First-principles data

Ga2Ge3N4 (P21) was studied in DFT (r2SCAN), where its density equals 5.53 g/cm³, its energy above competing phases equals 65 meV/atom and its cohesive energy equals 4.34 eV/atom.
TaMn2Fe6 (R-3) was studied in r2SCAN+DMFT at 600 K with a fixed double counting, paramagnetic, where its paramagnet's gap by DMFT equals 0.0 eV, its largest instantaneous local moment along one axis by DMFT equals 2.78 μB and its paramagnet's largest lasting local moment along one axis by DMFT equals 2.07 μB.
Cr4VWS12 (Amm2) (double counting: fixed, bands: pbesol, kelvin: 600) was studied in PBEsol+DMFT at 600 K with a fixed double counting, where its magnetic ions' share of the states at the poorer edge of the gap by DMFT, taken as 0 if there is no gap or a wide band sets it equals 0.00 %.
Within DFT (r2SCAN), Ta2Fe6C (I4/mmm) is found to have a largest atomic moment of 2.82 μB, a magnetisation of 1.44 T, a size of the spin polarisation at Fermi level of 35 % and a lead of parallel spins over the best other order of 76 meV per magnetic atom.
Within DFT (r2SCAN), ScIn3O3 (P-3m1) is found to have a formation energy of -1.98 eV/atom.
Within DFT (r2SCAN), Sr2BeSi2O7 (P-421m) is found to have a volume of 12.5 Å³/atom.
Sc2Te2S (C2/m) was studied in r2SCAN+rVV10, where its density equals 4.55 g/cm³, its energy above competing phases equals 17 meV/atom and its cohesive energy equals 4.98 eV/atom.
Within DFT (r2SCAN), Ba2Cu2Se3 (C2/m) is found to have a formation energy of -1.37 eV/atom.
Within r2SCAN+rVV10, B4CN4 (R-3c) is found to have a bulk modulus of 144 GPa.
Mn3Cu (Pm-3m) was studied in DFT (r2SCAN), where its magnetic moment equals 0.00 μB/atom.
Within PBEsol+DMFT at 1200 K with a fixed double counting, full-Heusler Co2MnSi (double counting: fixed, kelvin: 1200) is found to have a magnetic ions' share of the states at the poorer edge of the gap by DMFT, taken as 0 if there is no gap or a wide band sets it of 0.00 %.
β-Ga2O3 (C2/m) was studied in hybrid DFT (HSE06), where its calculated least direct gap equals 4.20 eV and its calculated band gap with spin-orbit coupling equals 4.18 eV. In the lab, it shows a smallest direct gap of 4.9 eV (β, ARPES) and a band gap of 4.8 eV (approximate).
K5SiN3 (P-4m2) was studied in DFT (r2SCAN) (remark: the magnetic order is undecided), where its largest atomic moment equals 0.18 μB, its magnetisation equals 0.01 T, its size of the spin polarisation at Fermi level equals 19 % and its lead of parallel spins over the best other order equals 2 meV per magnetic atom.
Within DFT (r2SCAN), NaNbO3 (I4/m) is found to have a volume of 15.8 Å³/atom. As measured, NaNbO3 (Pbcm) has a volume of 11.92 Å³/atom (diffraction).
In2VAsSe6 (P2/c) was studied in r2SCAN+rVV10, where its density equals 5.40 g/cm³, its energy above competing phases equals 101 meV/atom, its cohesive energy equals 3.47 eV/atom and its states at Fermi level equals 0.52 per eV per atom.
Within r2SCAN+rVV10, ordered HgI0.5Cl0.5 (P-421m) is found to have a formation energy of -0.32 eV/atom.
Nb4O5 (P42/nmc) was studied in hybrid DFT (HSE06), where its calculated least direct gap equals 0.90 eV.
Nb7Ge (P4/mmm) was studied in DFT (r2SCAN), where its magnetic moment equals 0.00 μB/atom.
Within DFT (r2SCAN), Cu15O12(AsO4)2 (C2/m) is found to have a formation energy of -0.84 eV/atom.
Within DFT (r2SCAN), the (0001) surface of Ni3Pt4 (R3) is found to have a surface energy of 1.72 J/m2.
Mn2SiO6 (P42/mnm) was studied in r2SCAN+U, where its volume equals 8.8 Å³/atom.
Within DFT (r2SCAN), Nb9In22Si4 (P4/mbm) (no spin) is found to have a formation energy of -0.17 eV/atom.
Bi4OTe3IF3 (P3m1) was studied in hybrid DFT (HSE06), where its calculated band gap equals 1.90 eV.
Within DFT (r2SCAN), WFe4SiB2 (I4/mcm) is found to have a magnetisation μ0M in r2SCAN of 0.00 T.
Within DFT (r2SCAN), LiFe4N4 (P-43m) is found to have a volume of 10.4 Å³/atom.
YV4S8 (P63/mmc) was studied in DFT (r2SCAN), where its bulk modulus equals 69 GPa.
Within r2SCAN+rVV10, BiGeTe3 (P-31c) is found to have a calculated least direct gap of 0.61 eV.
CrVF7 (C2) was studied in r2SCAN+U+rVV10, where its largest atomic moment equals 2.39 μB, its magnetisation equals 0.00 T and its lead of parallel spins over the best other order equals -2 meV per magnetic atom.
Within DFT (r2SCAN), chromium gallium carbide (Cr2GaC) (R-3m) is found to have a density of 6.48 g/cm³, an energy above competing phases of 21 meV/atom, a cohesive energy of 4.44 eV/atom and a states at Fermi level of 0.42 per eV per atom. When Cr2GaC (P63/mmc) is measured, the density is 6.81 g/cm³ (theoretical density from lattice parameters).
Within hybrid DFT (HSE06), BeZnP2 (Pca21) is found to have a calculated band gap of 1.37 eV.
Within DFT (r2SCAN), the (110) surface of sodium orthoplumbate (Na4PbO4) (Cmcm) is found to have an ionization potential of 4.18 eV.
Within hybrid DFT (HSE06), rutile-type silicon dioxide is found to have a calculated least direct gap of 7.66 eV. Experiment gives SiO2 (P42/mnm) an optical gap of 8.75 eV (single crystal, 290 K, optical absorption threshold).